Calculated properties

r2SCAN+rVV10 run on Ca2V3O8 (C2/m) finished: bulk modulus = 133 GPa
DFT-r2SCAN run on Y11Ir4Tl9 (Cmmm), neutral yttrium vacancy, in the yttrium-rich limit finished: formation energy = 1.37 eV
DFT-r2SCAN run on Cd2GeP4 (Pnma), (001) surface finished: ionization energy = 5.05 eV
DFT-r2SCAN run on TiAs (P63/mmc), interstitial O finished: binding energy of one added O atom = 1.10 eV, volume that one added O atom takes up = 9.6 Å³, change of the cell's net moment with one O atom added = 0.00 μB
r2SCAN+rVV10 run on Na3HoI6 (C2) finished: share of the equilibrium shape on its main form of face = 30 %
DFT-r2SCAN run on TmP (Fm-3m), (100) surface finished: surface energy = 0.87 J/m2
DFT-HSE06 run on MgZnO2 (P3m1) finished: calculated least direct gap = 3.53 eV, density = 4.26 g/cm³, energy above competing phases = 42 meV/atom; vs observed: MgZnO2 (alloy, P63mc): band gap = 4.5 eV (film)
DFT-r2SCAN run on Ta11In4 (P2/m) finished: shear modulus = 85 GPa, Young's modulus = 221 GPa